Crystal  Space group  Case  Functional  Remark  Result  measured
M'-YTaO4  P2/c  Mo substituting for Ta, 1 in 4  DD-RSH-CAM  doubtful  theoretical widest gap near the Fermi level 3.617 eV  YTaO4 (P2/c): optical gap = 5.1 eV (at an unstated temperature, from absorption and luminescence, on a powder)
LuSBr  Pmmn, orthorhombic  substitutional Se on the S site (Se_S), on 1 of 8 sublattice sites  r2SCAN+D3(BJ)  -  theoretical widest gap near the Fermi level 3.086 eV; theoretical gap between filled and empty levels 3.086 eV  -
Cu2BaO2  I41/amd, tetragonal  -  r2SCAN0  -  theoretical widest gap near the Fermi level 3.530 eV; theoretical gap between filled and empty levels 3.530 eV  -
KBPO4F  Cc, monoclinic  neutral F vacancy (V_F), 48-atom host supercell  DFT-HSE06  -  theoretical widest gap near the Fermi level 4.038 eV; theoretical gap between filled and empty levels 2.978 eV; net spin moment of the cell 1 μB; largest spin moment on one atom 0.188 μB  -
Zn4P6N12O  I-43m, cubic  substitutional As on the P site (As_P), on 1 of 12 sublattice sites  DFT-HSE06  -  theoretical widest gap near the Fermi level 4.493 eV; theoretical gap between filled and empty levels 4.493 eV  -
MoO3-II  P21/m  Cr substituting for Mo, 1 in 8  DFT-HSE06  -  theoretical widest gap near the Fermi level 2.978 eV; theoretical gap between filled and empty levels 2.978 eV  undoped MoO3 (orthorhombic layer structure, Pbnm, Pnma): band gap = 3.05 eV (298 K)
AgCs2As  Cmcm, orthorhombic  neutral As vacancy (V_As), 32-atom host supercell  DFT-HSE06  -  theoretical widest gap near the Fermi level 1.218 eV; theoretical gap between filled and empty levels 0.000 eV  -
ZnHg3Cd2S6  P3m1, trigonal  neutral antisite Cd on the Zn sublattice (Cd_Zn), 48-atom host supercell  DFT-r2SCAN  -  theoretical widest gap near the Fermi level 0.558 eV; theoretical gap between filled and empty levels 0.558 eV  -
Ga2InP3  P-4m2, tetragonal  neutral Ga vacancy (V_Ga) (site 1 of 2), 24-atom host supercell  DFT-PBEsol  -  theoretical widest gap near the Fermi level 0.907 eV; theoretical gap between filled and empty levels 0.000 eV  -
Cs2SeF2Cl4  I4/mmm  neutral Cs vacancy, 36-atom cell  DFT-HSE06  -  theoretical widest gap near the Fermi level 3.372 eV; theoretical gap between filled and empty levels 0.000 eV  -
chalcopyrite silver gallium sulfide  I-42d, tetragonal  substitutional Pt on the Ag site (Pt_Ag), on 1 of 8 sublattice sites  DFT-r2SCAN  -  theoretical widest gap near the Fermi level 0.461 eV; theoretical gap between filled and empty levels 0.461 eV  undoped AgGaS2 (I-42d): band gap = 2.7 eV (77 K, photoluminescence excitation)
Al6PAs5  C222, orthorhombic  neutral Al vacancy (V_Al) (next to 4 As), 48-atom host supercell  r2SCAN+D3(BJ)  -  theoretical widest gap near the Fermi level 1.071 eV; theoretical gap between filled and empty levels 0.325 eV  -
Zn6Se5Te  P31m, trigonal  neutral Zn vacancy (V_Zn) (site 2 of 3), 36-atom host supercell  DFT-HSE06  -  theoretical widest gap near the Fermi level 2.311 eV; theoretical gap between filled and empty levels 0.000 eV  -
ringwoodite (magnesium orthosilicate)  -  -  DFT-HSE06  -  theoretical widest gap near the Fermi level 6.984 eV; theoretical gap between filled and empty levels 6.984 eV  Mg2SiO4 (forsterite, Pnma): band gap = 8.7 eV (300 K, normal-incidence specular reflectance)
Pb6SnSe4Te3  Cm  neutral Pb vacancy (site 1 of 6), 42-atom cell  MGGAC  -  theoretical widest gap near the Fermi level 0.681 eV; theoretical gap between filled and empty levels 0.026 eV  -
Ga3Al5P2As6  R3m  -  DFT-PBEsol  -  theoretical widest gap near the Fermi level 1.048 eV; theoretical gap between filled and empty levels 1.048 eV  -
Na2KCsTe2  C2/m, monoclinic  substitutional Pb on the Na site (Pb_Na), on 1 of 8 sublattice sites  DFT-r2SCAN  doubtful  theoretical widest gap near the Fermi level 1.032 eV  -
Sn2ZrHf2Se10  P-1, triclinic  substitutional Br on the Se site (Br_Se) (next to 1 Hf and 2 Sn), on 1 of 20 sublattice sites  HSE06+D3(BJ)  -  theoretical widest gap near the Fermi level 0.399 eV; theoretical gap between filled and empty levels 0.000 eV  -
AuScBaTe3  Cmcm, orthorhombic  -  DSH  -  theoretical widest gap near the Fermi level 1.234 eV; theoretical gap between filled and empty levels 1.234 eV  -
Al2B3N5  I-4m2  -  DFT-HSE06  -  theoretical widest gap near the Fermi level 3.767 eV; theoretical gap between filled and empty levels 3.767 eV  -
Al3B2P3As2  R3m  neutral Al vacancy (next to 4 P), 70-atom cell  HSE12s  doubtful  theoretical widest gap near the Fermi level 0.904 eV; net spin moment of the cell 1 μB; largest spin moment on one atom 0.221 μB  -
WZnCd2O6  P21/c, monoclinic  substitutional Hg on the Zn site (Hg_Zn), on 1 of 4 sublattice sites  DFT-r2SCAN  -  theoretical widest gap near the Fermi level 2.158 eV; theoretical gap between filled and empty levels 2.158 eV  -
BaScAuS3  Cmcm  -  DFT-HSE06  -  theoretical widest gap near the Fermi level 2.215 eV; theoretical gap between filled and empty levels 2.215 eV  -
PbK2SSe  P-1, triclinic  substitutional Sb on the Se site (Sb_Se), on 1 of 6 sublattice sites  DFT-HSE06  -  theoretical widest gap near the Fermi level 0.815 eV; theoretical gap between filled and empty levels 0.498 eV; net spin moment of the cell 1 μB; largest spin moment on one atom 0.389 μB  -